First-principles data

At the PET-OMAD-S (machine-learned potential) level, tetragonal MgCdPt2In2 (space group P-4m2) (-1% (001) biaxial strain) shows a lowest Γ-point phonon frequency excluding acoustic modes (imaginary reported as negative) of 68.90 cm⁻¹.
According to DFT (r2SCAN), tetragonal HfTiCu (space group I4mm) (+1.5% strain applied along the [100] axis) (remark: without LO-TO splitting) has a highest phonon wavenumber at q = 0 (without LO–TO splitting) of 246 cm⁻¹.
According to DFT (r2SCAN), tetragonal Ge5S4Se (space group I4/mmm) has an average volume per atom of 20 Å³/atom.
According to N12, Heusler TiNi2Ga (space group Fm-3m) has a DOS near E_F (about ±0.2 eV) of 0.860 states/eV per atom and an average v_F of 2.660 10⁵ m/s.
At the PET-OMAD-S+D3(BJ) (machine-learned potential) level, Bi4Te3S3 (space group Pmn21) (+1.5% shear strain between [010] and [100]) (remark: doubtful: it relaxed to a cell whose proportions differ from the given one's by over 8%) shows a lowest Γ-point phonon frequency excluding acoustic modes (imaginary reported as negative) of 22.33 cm⁻¹.
According to PET-OMat-S (machine-learned potential), hexagonal Zr3PdAl3Si2 (space group P-62m) has a modulus of rigidity (Hill average) of 46.40 GPa, a Young's modulus E in the Hill approximation of 124.5 GPa, an elastic stiffness constant C11 of 170.0 GPa, an elastic stiffness constant C12 of 115.8 GPa, an elastic stiffness constant C13 of 104.0 GPa and an elastic stiffness constant C33 of 189.1 GPa.
At the r2SCAN+SOC level, In4SnSb (space group P4/mmm) shows a DOS near E_F (about ±0.2 eV) of 0.488 states/eV per atom.
According to hybrid DFT (HSE06), tetragonal WRuPtNi (space group I-4m2) has an average volume per atom of 14 Å³/atom.
According to r2SCAN+D3(BJ), cubic Rb2SiH6 (space group Fm-3m) (at the lattice parameters of Cs2SiH6) has a calculated band gap E_g of 2.3 eV.
At the DFT (r2SCAN) level, rhombohedral CsZn2BO3Cl2 (space group R32) (-0.5% (0001) biaxial strain) (remark: without LO-TO splitting) shows a highest phonon wavenumber at q = 0 (without LO–TO splitting) of 1264 cm⁻¹.
At the revTPSS level, monoclinic ZrVSe2Te2 (space group P2/m) (at the lattice parameters of ZrHfSe2Te2) shows a DOS near E_F (about ±0.2 eV) of 0.483 states/eV per atom, an electron spin polarization in an energy window around E_F of 66.34 % and a largest local magnetic moment (spin contribution) of 1.509 Bohr magnetons.
At the mBEEF level, rhombohedral MgPb3SnTe5 (space group R3m) shows an E_form of -0.5 eV per atom.
At the hybrid DFT (HSE06) level, monoclinic MoWAu10 (space group C2/m) shows an average volume per atom of 18 Å³/atom.
According to DFT (r2SCAN), KCaBiI6 (space group P312) (+0.8% biaxial strain in the (0001) plane) has a lowest Γ-point phonon frequency excluding acoustic modes (imaginary reported as negative) of 19.26 cm⁻¹, an average high-frequency dielectric constant of 3.845, a zero-frequency electronic refractive index (directional average) of 1.961 and a birefringence n_∥ − n_⊥ relative to the optic axis of -0.127.
According to DFT (r2SCAN), trigonal NaK2I3 (space group P-3m1) has a lowest Γ-point phonon frequency excluding acoustic modes (imaginary reported as negative) of 42.72 cm⁻¹, an average high-frequency dielectric constant of 2.864, a zero-frequency electronic refractive index (directional average) of 1.692 and a birefringence n_∥ − n_⊥ relative to the optic axis of 0.002.
According to BEEF-vdW, monoclinic RbKAuP (space group P21/m) has a bulk elastic modulus of 20 GPa.
According to TM, hexagonal ZnMoN2 (space group P63/mmc) has a hole effective mass (harmonic mean over directions) of 0.826 m0.
According to rMGGAC, tetragonal NbPdAl (space group I4mm) (at the lattice parameters of NbPdGa) has a DOS near E_F (about ±0.2 eV) of 0.344 states/eV per atom and an average v_F of 5.185 10⁵ m/s.
According to PBEsol+SOC, trigonal MnPt2Ni9 (space group P-3m1) has a DOS near E_F (about ±0.4 eV) of 1.364 states/eV per atom, a largest local magnetic moment (spin contribution) of 3.458 Bohr magnetons and a magnitude of the largest atomic orbital magnetic moment of 0.095 Bohr magnetons.
At the DFT (r2SCAN) level, orthorhombic WMo (space group Cmmm) shows a bulk elastic modulus of 296 GPa.
According to DFT-PBEsol, trigonal Ir2Mg3 (space group P-3m1) has a lowest Γ-point phonon frequency excluding acoustic modes (imaginary reported as negative) of 93.06 cm⁻¹.
At the GFN1-xTB (tight binding) level, trigonal In3P2As (space group P-3m1) shows a modulus of rigidity (Hill average) of 43.97 GPa, a Young's modulus E in the Hill approximation of 114.5 GPa, an elastic stiffness constant C11 of 156.9 GPa, an elastic stiffness constant C12 of 48.68 GPa, an elastic stiffness constant C13 of 84.34 GPa and an elastic stiffness constant C33 of 121.5 GPa.
According to DFT-PBEsol, orthorhombic Ti3CuB4 (space group Pmmm) has an E_form of -0.9 eV per atom.
According to PBEsol+DMFT, CrRu2 (space group I4/mmm) has a largest screened d-shell local moment in the paramagnetic phase of 0.491 Bohr magnetons, a highest instantaneous on-site magnetic moment of the d electrons of 2.101 Bohr magnetons and a quasiparticle mass enhancement 1/Z of 1.341.
At the DFT (LDA) level, cubic V3Si shows an average volume per atom of 12 Å³/atom. Experimentally, V3Si (Pm-3n) has a volume of 13.24 Å³/atom (diffraction).
At the LAK level, cubic Cs2PbZnF6 (space group Fm-3m) (remark: doubtful: it includes the strain energy of another functional's geometry) shows an E_form of -2.9 eV per atom.
At the HSE06+D3 level, monoclinic CuAgN2C2O2 (space group C2/m) (remark: doubtful: two programs disagree under rVV10) shows a unit-cell edge length b of 4.045 Å.
According to DFT-PBEsol, orthorhombic TaTi3Si4 (space group Pmm2) has a bulk elastic modulus of 159 GPa.
According to MACE-MPA-0 (machine-learned potential), tetragonal Y2HfN3 (space group I4/mmm) (remark: without LO-TO splitting) has a highest phonon wavenumber at q = 0 (without LO–TO splitting) of 523 cm⁻¹.
According to hybrid DFT (HSE06), tetragonal Cs2SrF4 (space group I4/mmm) (pressure: 1 GPa) has a lowest Γ-point phonon frequency excluding acoustic modes (imaginary reported as negative) of 34.33 cm⁻¹.
According to HSE06+BSE, wurtzite BeO has an exciton binding energy (lowest direct state) of 0.664 eV, a lowest bright exciton energy of 8.911 eV and an index of refraction n at a wavelength of 589 nm accounting for electron-hole attraction of 1.792. Experimentally, BeO (P63mc) has an exciton binding energy of 175 meV, or 0.175 eV (wurtzite) and a refractive index of 1.719 (bromellite (wurtzite type), at 589 nm).
At the hybrid DFT (HSE06) level, cubic MnCo2In (space group Fm-3m) (remark: doubtful) shows an average volume per atom of 15 Å³/atom.